According to GGA-PBE, Pt<sub>2</sub>Bi (P4/nmm, tetragonal) ((100)-plane biaxial strain: +0.5%) has a mean density of states in a window of roughly ±0.2 eV centred on E<sub>F</sub> of 0.504 states/eV per atom, a strain energy per atom of 0.169 meV atom⁻¹ and a mean in-plane stress σ<sub>∥</sub> (positive = tensile) of 0.224 GPa.

According to GGA-PBEsol, ordered GeSe<sub>0.5</sub>Te<sub>0.5</sub> (Cm, monoclinic) ((010)-plane biaxial strain: +2%) (remark: doubtful: the gap is so narrow that the bands may be inverted) has an electron band mass of 0.22 m0.

In the lab, unstrained MgO (rocksalt, Fm-3m) shows a band gap of 7.67 eV (direct). According to PBE+D3, wurtzite MgO (P63mc) (+0.75% biaxial strain in the (0001) plane) has a calculated electronic band gap of 3.0 eV.

Experiment gives Ga2O3 (monoclinic beta, C2/m) a highest zone-centre phonon of 766.9 cm⁻¹ (single crystal, 293 K, polarized micro-Raman). According to GGA-PBEsol, Ga<sub>2</sub>O<sub>3</sub> (C2/c, monoclinic) (remark: without LO-TO splitting) has a highest optical phonon frequency at Γ of 757 cm^-1.

At the MACE-MPA-0 (machine-learned potential) level, Zr5C2As3 (R-3m) shows a Hill shear modulus of 85.70 GPa, an isotropic Young's modulus in the Voigt–Reuss–Hill (VRH) scheme of 216.2 GPa, a c<sub>11</sub> of 270.2 GPa, a c<sub>12</sub> of 80.89 GPa, a c<sub>13</sub> of 114.4 GPa and a c<sub>33</sub> of 201.8 GPa.

At the GGA-PBE level, Ta<sub>4</sub>Nb<sub>3</sub>C<sub>7</sub> (R-3m, rhombohedral) (remark: doubtful: it includes the strain energy of another functional's geometry) shows a ΔH<sub>f</sub> of -0.7 eV per atom.

Experimentally, MnTe (Fm-3m) at ambient pressure has a volume of 26.73 Å³/atom (diffraction). At the GGA-PBEsol level, MnTe (P6<sub>3</sub>/mmc, hexagonal) (at 4 gigapascals) shows a volume per atom of 19 Å³/atom.

According to GGA-PBEsol, ZrSnC2 (P-4m2) has a volume per atom of 16 Å³/atom.

According to PET-MAD-S 1.6 (machine-learned potential), β-LiPb (Pm-3m) (-2.4% uniaxial strain along [110]) has a strain energy per atom of 1.209 meV atom⁻¹ and an applied uniaxial stress (σ > 0 for tension) of -0.724 GPa.

According to MACE-MPA-0+D3(BJ) (machine-learned potential), Cs<sub>2</sub>BaPbBr<sub>6</sub> (P4/mmm, tetragonal) has a ΔH<sub>f</sub> of -1.9 eV per atom.

At the GGA-PBEsol level, HfMoN<sub>2</sub> (P-6m2, hexagonal) (-1.6% [1-100] uniaxial strain) shows a mean density of states in a window of roughly ±0.2 eV centred on E<sub>F</sub> of 0.425 states/eV per atom, a strain energy per atom of 1.609 meV atom⁻¹ and an applied uniaxial stress (σ > 0 for tension) of -2.251 GPa.

According to MACE-MPA-0 (machine-learned potential), GeScSbS<sub>4</sub> (I-4m2, tetragonal) (remark: without LO-TO splitting) has a highest optical phonon frequency at Γ of 263 cm^-1.